Simulation summary

Within DFT (PBE), a 2D sheet of B2PN (remark: doubtful: the differences between the cells may be largely numerical noise or rounding) is found to have an effective mass of electrons of 0.56 mₑ.
Within DFT (PBEsol), rhombohedral Zn2SSe in R3m is found to have a lowest ω_opt(Γ) (< 0 if imaginary) of 60.87 cm-1, an average electronic part of the relative permittivity of 6.718 and an orientationally averaged refractive index in the long-wavelength limit of 2.592.
Ga2AlSb3 in P3m1 was studied in DFT-LDA, where its bulk modulus equals 58 GPa.
L10 FePd in P4/mmm (at 10 GPa) was studied in DFT (PBEsol), where its net spin moment equals 1.59 μB per atom. When FePd (alloy, Fm-3m) at ambient pressure is measured, the saturation moment per atom is 1.685 μB (magnetic induction).
Within DFT (PBE), orthorhombic GaAl6PAs6 in Imm2 (remark: doubtful) is found to have an effective mass of electrons of 0.36 mₑ.
Within DFT (PBE), orthorhombic ZnGa2S2Se2 in Cmm2 (remark: without LO-TO splitting) is found to have a highest Γ-point phonon frequency of 321 cm-1.
A 2D sheet of MgBr2 was studied in DFT (r2SCAN), where its calculated bandgap energy equals 5.12 eV.
Within DFT-LDA, tetragonal Pb2SnTiO6 in P4mm is found to have a lowest ω_opt(Γ) (< 0 if imaginary) of -77.43 cm-1, an average electronic part of the relative permittivity of 6.767 and an orientationally averaged refractive index in the long-wavelength limit of 2.601.
Sn2SSe in Pmm2 (+2% biaxial strain in the (001) plane) was studied in DFT (PBE), where its cell volume per atom equals 27.5 A^3/atom.
Bi4AsTe4I in C2/m (+1% biaxial strain in the (100) plane) was studied in PBE+D3(BJ), where its cell volume per atom equals 33.2 A^3/atom.
trigonal CdMgTe2 in P3m1 was studied in DFT (PBE), where its cell volume per atom equals 35.4 A^3/atom.
A 2D sheet of C (uniaxially strained in-plane by -2%, normal to a shortest lattice vector) was studied in GFN1-xTB (tight binding), where its lowest ω_opt(Γ) (< 0 if imaginary) equals 758.0 cm-1.
Within DFT (PBE), TiWNi4 in C2/m (+1% biaxial strain in the (010) plane) is found to have a longest W bond length in the first coordination shell of 2.718 Å and a strain component in the direction normal to (010) of -1.127 %.
Within DFT (PBEsol), tetragonal SnSiO4 in P-42_1m (cell parameters taken from SnGeO4) is found to have an effective mass of electrons of 0.22 mₑ.
A 2D sheet of PtZrTiS6 was studied in PBE+rVV10L, where its electron affinity equals 5.22 eV.
orthorhombic MnFe2Pt4Ni5 in Pmm2 (ε_[100] = +3%, uniaxial) was studied in DFT (PBEsol), where its near-Fermi-level density of states (DOS, window half-width ≈ 0.4 eV) equals 0.870 states/eV per atom, its spin polarization near the Fermi level equals -32.26 %, its maximum atom-resolved spin moment equals 3.484 μ_B, its E_strained − E_unstrained equals 6.346 meV atom⁻¹ and its tension-positive uniaxial stress equals 5.582 GPa.